{"formula": "zinc-blende ZnSe", "sg": "F-43m", "xc": "r2SCAN+D3(BJ)-ATM+SOC", "volume [Å³ per atom]": 22.5, "expt.": "volume 22.55 Å³/atom (diffraction)"}
{"formula": "cubic Na3PSe4", "sg": "I-43m", "xc": "DFT (PBEsol)", "volume [Å³ per atom]": 23.7}
{"formula": "Al3YLu2O9", "sg": "Cmmm, orthorhombic", "xc": "SevenNet-l3i5 (machine-learned potential)", "volume [Å³ per atom]": 10.1}
{"formula": "Ge5C7", "sg": "P3m1, trigonal", "xc": "PW91", "volume [Å³ per atom]": 11.9}
{"formula": "NiPdSi", "sg": "P-62m, hexagonal", "xc": "PET-OMat-S (machine-learned potential)", "volume [Å³ per atom]": 12.7}
{"formula": "Ga3PSb2", "sg": "P3m1", "case": "at 1.5 GPa", "xc": "PBE+rVV10L", "volume [Å³ per atom]": 25.7}
{"formula": "strontium diazenide", "sg": "I4/mmm, tetragonal", "xc": "PET-OMAD-S (machine-learned potential)", "volume [Å³ per atom]": 14.7}
{"formula": "ZnB2CSi", "sg": "Pmn21, orthorhombic", "case": "at 1.5 gigapascals", "xc": "DFT (PBEsol)", "volume [Å³ per atom]": 12.0}
{"formula": "Ni3Mg4", "sg": "C2/m, monoclinic", "case": "(001) in-plane biaxial strain of -4.5%", "xc": "MACE-MPA-0 (machine-learned potential)", "volume [Å³ per atom]": 16.1}
{"formula": "PbSi5N8", "sg": "Pm, monoclinic", "xc": "GFN1-xTB (tight binding)", "volume [Å³ per atom]": 12.3}
{"formula": "AuIn2Sb3", "sg": "P-3m1, trigonal", "xc": "r2SCAN meta-GGA", "volume [Å³ per atom]": 26.7}
{"formula": "InAuSe2", "sg": "I4/mcm, tetragonal", "xc": "r2SCAN meta-GGA", "volume [Å³ per atom]": 23.5}